{"formula": "tetragonal germanium (Ge)", "sg": "P42/mnm, no. 136", "experimental value": "Ge (Fd-3m): volume 22.63 Å³/atom (298 K, diffraction)", "xc": "MS-PBEl", "cell volume per atom [Å³/atom]": 26.3}
{"formula": "zinc-blende ZnS", "sg": "F-43m, no. 216", "experimental value": "volume 19.84 Å³/atom (diffraction)", "xc": "PET-OMat-S (machine-learned potential)", "cell volume per atom [Å³/atom]": 20.2}
{"formula": "rhombohedral NaNiCl3", "sg": "R-3, no. 148", "xc": "hybrid DFT (HSE06)", "volumetric mass density [g/cm3]": 2.885, "mean nearest-neighbour (NN) spacing [Å]": 2.486, "lattice parameter a [Å]": 6.352, "unit cell dimension c [Å]": 18.59, "average distance from the Ni site to its 6 nearest neighbors [Å]": 2.430}
{"formula": "CsRbH4N2", "sg": "Pm", "xc": "RPA@r2SCAN", "formation enthalpy [eV/atom]": -0.34}
{"formula": "Zr4CN", "sg": "I-4m2", "xc": "DFT-PBEsol", "remark": "without LO-TO splitting", "ω_max(Γ) [cm^-1]": 568}
{"formula": "spinel MnV2O4", "experimental value": "volume 11.04 Å³/atom (diffraction)", "xc": "r2SCAN+rVV10", "remark": "not the ground state", "cell volume per atom [Å³/atom]": 10.8}
{"formula": "monoclinic Cu2HgSiSTe2Se", "sg": "Cm, no. 8", "case": "+2.4% [001]/[010] shear strain", "xc": "DFT (r2SCAN)", "calculated lowest direct bandgap [eV]": 0.383}
{"formula": "tetragonal TiWCu", "sg": "P4/nmm, no. 129", "xc": "HISS+SOC", "calculated bandgap energy [eV]": 0.00}
{"formula": "orthorhombic YAuNi", "sg": "Imma, no. 74", "xc": "DFT-PBEsol", "cell volume per atom [Å³/atom]": 17.5}
{"formula": "orthorhombic SiGe", "sg": "Pmma, no. 51", "case": "biaxially strained by +3% in the (010) plane", "xc": "DFT-PBEsol", "strain-induced change in total energy [meV/atom]": 20.64, "average in-plane stress (σ_xx + σ_yy)/2 (tensile > 0) [GPa]": 4.978}
{"formula": "ScZrIn6", "sg": "P4/mmm", "xc": "DFT-PBEsol", "lowest optical phonon frequency at Γ (imaginary shown as negative) [cm^-1]": 67.84, "phonon-limited basal-plane resistivity at 300 K [μΩ-cm]": 18.11, "300 K lattice-scattering resistivity along c [μΩ-cm]": 15.00, "e-ph coupling constant": 0.356, "mean free path of electrons at 300 K [nm]": 10.08}
{"formula": "trigonal Cd2SeTe", "sg": "P3m1, no. 156", "xc": "optB88-vdW", "formation enthalpy [eV/atom]": -0.49}